DFT results

r2SCAN meta-GGA gives CaScPd6 in P4/mmm an enthalpy of formation of -0.7 eV per atom.
r2SCAN+U predicts that AgTaO3 in R-3c has an enthalpy of formation of -2.3 eV per atom.
r2SCAN meta-GGA predicts that GaZr4P2Te4 in P2/m has an enthalpy of formation of -1.1 eV per atom.
r2SCAN meta-GGA gives Zr₇RhInAl in P4/mmm, tetragonal an enthalpy of formation of -0.4 eV per atom.
r2SCAN+rVV10 gives rhenium tribromide (ReBr₃) in R3̄m, rhombohedral an enthalpy of formation of -0.4 eV per atom. As measured, ReBr3 (phase not stated) has a formation enthalpy of -40 kcal/mol (single crystal, 298 K).
r2SCAN+rVV10 predicts that GeS2 in P42/nmc has an enthalpy of formation of -0.4 eV per atom. As measured, GeS2 (P21/c) has a formation enthalpy of -125 kJ/mol (at 298 K, by fluorine bomb calorimetry).
HSE06 hybrid DFT predicts that Li₃Ga₃N₄ in I4̄2m, tetragonal has an enthalpy of formation of -0.4 eV per atom.
r2SCAN meta-GGA gives SrY2Zr6N9 in C2/m an enthalpy of formation of -1.9 eV per atom.
r2SCAN meta-GGA gives La₄ScN₅ in C2/m, monoclinic an enthalpy of formation of -1.5 eV per atom.
r2SCAN meta-GGA predicts that FeSi22O44(PO4) in P1 has an enthalpy of formation of -2.9 eV per atom.
r2SCAN meta-GGA gives SrAcAlTiO₆ in P4/nmm, tetragonal an enthalpy of formation of -3.5 eV per atom.
r2SCAN meta-GGA predicts that Cr₄GeS₈ in I4̄m2, tetragonal has an enthalpy of formation of -0.9 eV per atom.
r2SCAN+rVV10 predicts that ordered Ga₀.₂Al₀.₈As in Cmc2₁, orthorhombic has an enthalpy of formation of -0.6 eV per atom.
r2SCAN meta-GGA gives BAs3N in P-3 an enthalpy of formation of -0.5 eV per atom.
r2SCAN+rVV10 predicts that BiZn₃O₃F₅ in Pmn2₁, orthorhombic has an enthalpy of formation of -2.0 eV per atom.
r2SCAN meta-GGA gives BaCuN in C2/c, monoclinic an enthalpy of formation of -0.5 eV per atom.
r2SCANh gives W₂₄N₄₇Cl in P1, triclinic an enthalpy of formation of -0.2 eV per atom.
r2SCAN meta-GGA predicts that BaIrGa₃ in Imma, orthorhombic has an enthalpy of formation of -0.6 eV per atom.
r2SCAN+U gives Y₂Ni₂O₇ in Fd3̄m, cubic an enthalpy of formation of -2.2 eV per atom.
r2SCAN meta-GGA gives MgHf₂TiN₄ in P3₁21, trigonal an enthalpy of formation of -1.8 eV per atom.
r2SCAN meta-GGA predicts that Ca₂Ir₂Al in Immm, orthorhombic has an enthalpy of formation of -0.7 eV per atom.
r2SCAN+rVV10 predicts that Y₂CdSe₄ in Pnma, orthorhombic has an enthalpy of formation of -1.8 eV per atom.
HSEsol predicts that SrCaSi2P4 in I-4 has an enthalpy of formation of -0.8 eV per atom.
r2SCAN+U+rVV10 gives Cu₂Si₃O₇ in Cmc2₁, orthorhombic an enthalpy of formation of -2.4 eV per atom.